{"formula": "CdMgPtSb", "sg": "F-43m", "xc": "DFT-LDA", "density of states N(E) averaged over approximately E_F ± 0.2 eV [states/eV per atom]": 0.508, "average Fermi velocity [10⁵ m/s]": 6.953}
{"formula": "MgV2O6", "sg": "C2/m, No. 12", "case": "at 16 GPa", "xc": "HSE", "calculated bandgap energy [eV]": 3.92}
{"formula": "SbAlF6", "sg": "R-3, No. 148", "case": "on the lattice of IrAlF6", "xc": "PET-OMat-S (machine-learned potential)", "remark": "without LO-TO splitting", "top zone-centre optical mode [cm-1]": 594}
{"formula": "ZrMoIr6", "sg": "P4/mmm, No. 123", "xc": "PET-MAD-S 1.6 (machine-learned potential)", "remark": "without LO-TO splitting", "top zone-centre optical mode [cm-1]": 225}
{"formula": "Sr6Ir3Zn2Cd", "sg": "Cm", "xc": "GGA-PBEsol", "mean atomic volume [Å³ per atom]": 32.5}
{"formula": "SrZrO3", "sg": "R-3c, No. 167", "xc": "GGA-PBEsol", "formation energy from the elements [eV per atom]": -3.37, "experimental value": "SrZrO3 (orthorhombic perovskite, Pnma): formation enthalpy = -1768 kJ/mol (powder, 298.15 K, emf third-law analysis combined with binary oxide data)"}
{"formula": "ordered CdS0.2Se0.6Te0.2", "sg": "R3m, No. 160", "xc": "Stillinger-Weber (force field)", "mean atomic volume [Å³ per atom]": 28.2}
{"formula": "Zr2ZnN", "sg": "Cmcm, No. 63", "xc": "HISS", "mean atomic volume [Å³ per atom]": 15.5}
{"formula": "InPbSb", "sg": "P63mc, No. 186", "xc": "GGA-PBEsol", "bulk modulus [GPa]": 36}
{"formula": "CaAuSi", "sg": "P-6m2", "xc": "r²SCAN", "product of resistivity and electron mean free path in the ab plane [10⁻¹⁶ Ω m²]": 16.54, "product of resistivity and electron mean free path along the c direction [10⁻¹⁶ Ω m²]": 11.05}
{"formula": "ordered Sc0.75Al0.25N", "sg": "C2/m, No. 12", "xc": "HSE", "calculated minimum direct energy gap [eV]": 2.398}
{"formula": "CaPdBi", "sg": "F-43m", "xc": "PET-OMAD-S (machine-learned potential)", "bulk modulus [GPa]": 59}